Simulation summary

Ir3Mo in P-6m2, No. 187 was studied in DFT-PBEsol, where its basal-plane resistivity due to electron-phonon scattering at room temperature equals 11.38 μΩ·cm, its phonon-limited electrical resistivity ρc at room temperature equals 19.14 μΩ·cm, its electron-phonon coupling strength λ equals 0.431 and its electron mean free path at room temperature equals 5.642 nm.

iridium (-1.5% biaxial strain in the (001) plane) was studied in DFT (r2SCAN), where its basal-plane resistivity due to electron-phonon scattering at room temperature equals 4.401 μΩ·cm, its phonon-limited electrical resistivity ρc at room temperature equals 4.229 μΩ·cm, its electron-phonon coupling strength λ equals 0.412 and its electron mean free path at room temperature equals 9.118 nm. In the lab, unstrained Ir (Fm-3m) shows a resistivity of 4.7 μΩ cm (polycrystal, 273 K, handbook value), a resistivity of 5.3 μΩ cm (298 K, near room temperature) and an electron–phonon coupling constant of 0.34 (by McMillan's formula, inverted McMillan formula from Tc and the Debye temperature).

Within DFT (r2SCAN), hexagonal close-packed yttrium is found to have a basal-plane resistivity due to electron-phonon scattering at room temperature of 90.01 μΩ·cm, a phonon-limited electrical resistivity ρc at room temperature of 36.78 μΩ·cm, an electron-phonon coupling strength λ of 0.713 and an electron mean free path at room temperature of 1.975 nm. In the lab, it shows a resistivity of 72.5 μΩ cm (in the basal plane, 295 K, handbook value), a resistivity of 35.5 μΩ cm (along c, 295 K, handbook value) and an electron–phonon coupling constant of 0.3 (α).

Within DFT-PBEsol, AlTi2C MAX phase in P63/mmc, No. 194 (+1.5% biaxial strain in the (0001) plane) is found to have a basal-plane resistivity due to electron-phonon scattering at room temperature of 8.899 μΩ·cm, a phonon-limited electrical resistivity ρc at room temperature of 35.08 μΩ·cm, an electron-phonon coupling strength λ of 0.156 and an electron mean free path at room temperature of 15.25 nm. Measurements on unstrained AlTi2C (P63/mmc) find a resistivity of 22.7 μΩ cm (ceramic) and a resistivity of 40 μΩ cm (ceramic).

Within DFT (r2SCAN), Ag in Fm-3m (+1.5% biaxial strain in the (001) plane) is found to have a basal-plane resistivity due to electron-phonon scattering at room temperature of 1.848 μΩ·cm, a phonon-limited electrical resistivity ρc at room temperature of 1.835 μΩ·cm, an electron-phonon coupling strength λ of 0.145 and an electron mean free path at room temperature of 47.78 nm. In experiments on unstrained Ag (Fm-3m), the resistivity is 1.59 μΩ cm (DC), the resistivity is 1.6 μΩ cm (300 K) and the electron–phonon coupling constant is 0.13 (recommended thermodynamic lambda).

hcp Zn in P63/mmc (at 5 GPa) was studied in DFT (r2SCAN), where its basal-plane resistivity due to electron-phonon scattering at room temperature equals 4.795 μΩ·cm, its phonon-limited electrical resistivity ρc at room temperature equals 5.258 μΩ·cm, its electron-phonon coupling strength λ equals 0.361 and its electron mean free path at room temperature equals 20.70 nm. Experiment gives Zn (P63/mmc) at ambient pressure a resistivity of 6 μΩ cm (along c, heading says room temperature, text says near 0 C) and an electron–phonon coupling constant of 0.38 (by McMillan's formula, from measured Tc with mu* = 0.13). Experiment gives Zn (hexagonal, P63/mmc) at ambient pressure a resistivity of 5.9 μΩ cm (single crystal, in the basal plane, 298 K).

gold (+2% biaxial strain in the (001) plane) was studied in DFT-PBEsol, where its basal-plane resistivity due to electron-phonon scattering at room temperature equals 2.448 μΩ·cm, its phonon-limited electrical resistivity ρc at room temperature equals 2.404 μΩ·cm, its electron-phonon coupling strength λ equals 0.169 and its electron mean free path at room temperature equals 35.77 nm. As measured, unstrained Au (Fm-3m) has an electron–phonon coupling constant of 0.13 (femtosecond pump-probe reflectivity). As measured, unstrained Au (fcc, Fm-3m) has a resistivity of 2.2 μΩ cm (293 K).

Within DFT-PBEsol, osmium in P63/mmc, No. 194 (at 6 GPa) is found to have a basal-plane resistivity due to electron-phonon scattering at room temperature of 7.489 μΩ·cm, a phonon-limited electrical resistivity ρc at room temperature of 5.039 μΩ·cm, an electron-phonon coupling strength λ of 0.397 and an electron mean free path at room temperature of 9.217 nm. In the lab, Os (P63/mmc) at ambient pressure shows an electron–phonon coupling constant of 0.39 (by McMillan's formula, from Tc and Debye temperature, mu* = 0.13). In the lab, Os (hcp, P63/mmc) at ambient pressure shows a resistivity of 9.5 μΩ cm (273 K). In the lab, Os (hexagonal close packed, P63/mmc) at ambient pressure shows a resistivity of 9.5 μΩ cm (293 K).

Within DFT-PBEsol, titanium in P6/mmm, No. 191 is found to have a basal-plane resistivity due to electron-phonon scattering at room temperature of 51.07 μΩ·cm, a phonon-limited electrical resistivity ρc at room temperature of 50.26 μΩ·cm, an electron-phonon coupling strength λ of 0.470 and an electron mean free path at room temperature of 3.213 nm. As measured, Ti (P63/mmc) has a resistivity of 45.35 μΩ cm (single crystal, in the basal plane, 273 K). As measured, Ti (hcp, P63/mmc) has an electron–phonon coupling constant of 0.38. As measured, Ti (hexagonal, P63/mmc) has a resistivity of 48 μΩ cm (single crystal, along c, 298 K).

Ru2CaP2 in I4/mmm, No. 139 (on the lattice of LaRu2P2) was studied in DFT-PBEsol, where its basal-plane resistivity due to electron-phonon scattering at room temperature equals 58.35 μΩ·cm, its phonon-limited electrical resistivity ρc at room temperature equals 45.07 μΩ·cm, its electron-phonon coupling strength λ equals 0.902 and its electron mean free path at room temperature equals 3.911 nm.

Within DFT-PBEsol, TaTi2C3 in P-3m1, No. 164 is found to have a basal-plane resistivity due to electron-phonon scattering at room temperature of 16.12 μΩ·cm, a phonon-limited electrical resistivity ρc at room temperature of 14.23 μΩ·cm, an electron-phonon coupling strength λ of 0.409 and an electron mean free path at room temperature of 8.396 nm.

Within DFT-PBEsol, Zr2CN in R-3m, No. 166 is found to have a basal-plane resistivity due to electron-phonon scattering at room temperature of 11.77 μΩ·cm, a phonon-limited electrical resistivity ρc at room temperature of 11.70 μΩ·cm, an electron-phonon coupling strength λ of 0.448 and an electron mean free path at room temperature of 9.289 nm.

NiAs-type palladium monotelluride (+0.75% biaxial strain in the (0001) plane) was studied in DFT-PBEsol, where its basal-plane resistivity due to electron-phonon scattering at room temperature equals 24.71 μΩ·cm, its phonon-limited electrical resistivity ρc at room temperature equals 17.07 μΩ·cm, its electron-phonon coupling strength λ equals 0.650 and its electron mean free path at room temperature equals 5.516 nm. Experiment gives unstrained PdTe (NiAs-type hexagonal, P63/mmc) a resistivity of 61.7 μΩ cm (single crystal, 300 K, four-probe resistivity). Experiment gives unstrained PdTe (P63/mmc) an electron–phonon coupling constant of 0.7 (polycrystal, by McMillan's formula, McMillan formula from Tc and a Debye temperature of 200 K).

WGeSi in I4mm was studied in DFT (r2SCAN), where its basal-plane resistivity due to electron-phonon scattering at room temperature equals 16.20 μΩ·cm, its phonon-limited electrical resistivity ρc at room temperature equals 10.98 μΩ·cm, its electron-phonon coupling strength λ equals 0.093 and its electron mean free path at room temperature equals 37.99 nm.

Ru2LaP2 in I4/mmm, No. 139 (on the lattice of LaRu2Si2) was studied in DFT-PBEsol, where its basal-plane resistivity due to electron-phonon scattering at room temperature equals 65.19 μΩ·cm, its phonon-limited electrical resistivity ρc at room temperature equals 22.27 μΩ·cm, its electron-phonon coupling strength λ equals 0.623 and its electron mean free path at room temperature equals 5.236 nm. Experiment gives unstrained Ru2LaP2 (I4/mmm) a resistivity of 110 μΩ cm (in the basal plane, 300 K, as recorded in the Material Properties Open Database).

Within DFT-PBEsol, Nb2C in P-3m1 is found to have a basal-plane resistivity due to electron-phonon scattering at room temperature of 35.38 μΩ·cm, a phonon-limited electrical resistivity ρc at room temperature of 33.55 μΩ·cm, an electron-phonon coupling strength λ of 0.397 and an electron mean free path at room temperature of 7.171 nm. In experiments on Nb2C (hcp, P63/mmc), the resistivity is 65 μΩ cm (298 K).

CuAl3 in I4/mmm was studied in DFT-PBEsol, where its basal-plane resistivity due to electron-phonon scattering at room temperature equals 4.586 μΩ·cm, its phonon-limited electrical resistivity ρc at room temperature equals 5.322 μΩ·cm, its electron-phonon coupling strength λ equals 0.435 and its electron mean free path at room temperature equals 13.28 nm.

Within DFT (r2SCAN), NbVC in P3m1, No. 156 (on the lattice of TaNbC) is found to have a basal-plane resistivity due to electron-phonon scattering at room temperature of 50.36 μΩ·cm, a phonon-limited electrical resistivity ρc at room temperature of 40.54 μΩ·cm, an electron-phonon coupling strength λ of 0.247 and an electron mean free path at room temperature of 7.011 nm.

fluorite-type Ga2Au (-1.5% uniaxial strain along [001]) was studied in DFT-PBEsol, where its basal-plane resistivity due to electron-phonon scattering at room temperature equals 9.309 μΩ·cm, its phonon-limited electrical resistivity ρc at room temperature equals 9.842 μΩ·cm, its electron-phonon coupling strength λ equals 0.512 and its electron mean free path at room temperature equals 11.57 nm. In experiments on unstrained Ga2Au (Fm-3m), the resistivity is 13 μΩ cm (295 K, quoted from Jan et al.). In experiments on unstrained Ga2Au (fluorite, Fm-3m), the electron–phonon coupling constant is 0.442 (single crystal, by McMillan's formula, from measured Tc, assuming mu* = 0.1).

RhRu2 in P-3m1, No. 164 was studied in DFT-PBEsol, where its basal-plane resistivity due to electron-phonon scattering at room temperature equals 7.248 μΩ·cm, its phonon-limited electrical resistivity ρc at room temperature equals 12.90 μΩ·cm, its electron-phonon coupling strength λ equals 0.571 and its electron mean free path at room temperature equals 6.176 nm.

Within DFT-PBEsol, AlB2-type magnesium diboride in P6/mmm, No. 191 (remark: doubtful) is found to have a basal-plane resistivity due to electron-phonon scattering at room temperature of 6.005 μΩ·cm, a phonon-limited electrical resistivity ρc at room temperature of 5.633 μΩ·cm and an electron-phonon coupling strength λ of 0.599. In the lab, it shows a resistivity of 10 μΩ cm (AlB2 type, 300 K, clean sample), a resistivity of 9.6 μΩ cm (polycrystal, 300 K) and an electron–phonon coupling constant of 0.89 (polycrystal, 87.7% dense, by McMillan's formula, McMillan formula with Tc = 39 K).

Within DFT-PBEsol, B2 cobalt aluminide in Pm-3m, No. 221 (+0.8% biaxial strain in the (001) plane) is found to have a basal-plane resistivity due to electron-phonon scattering at room temperature of 3.940 μΩ·cm, a phonon-limited electrical resistivity ρc at room temperature of 4.078 μΩ·cm, an electron-phonon coupling strength λ of 0.066 and an electron mean free path at room temperature of 61.25 nm. Experiment gives unstrained CoAl (Pm-3m) a resistivity of 14 μΩ cm (295 K). Experiment gives unstrained CoAl (Pm-3m) a resistivity of 16.6 μΩ cm.

RhAl in P3m1, No. 156 was studied in DFT-PBEsol, where its basal-plane resistivity due to electron-phonon scattering at room temperature equals 9.172 μΩ·cm, its phonon-limited electrical resistivity ρc at room temperature equals 30.18 μΩ·cm, its electron-phonon coupling strength λ equals 0.372 and its electron mean free path at room temperature equals 7.334 nm.

Within DFT-PBEsol, TiZrN2 in P4/nmm, No. 129 (2 + 2 superlattice) is found to have a basal-plane resistivity due to electron-phonon scattering at room temperature of 27.49 μΩ·cm, a phonon-limited electrical resistivity ρc at room temperature of 22.62 μΩ·cm, an electron-phonon coupling strength λ of 1.078 and an electron mean free path at room temperature of 3.226 nm.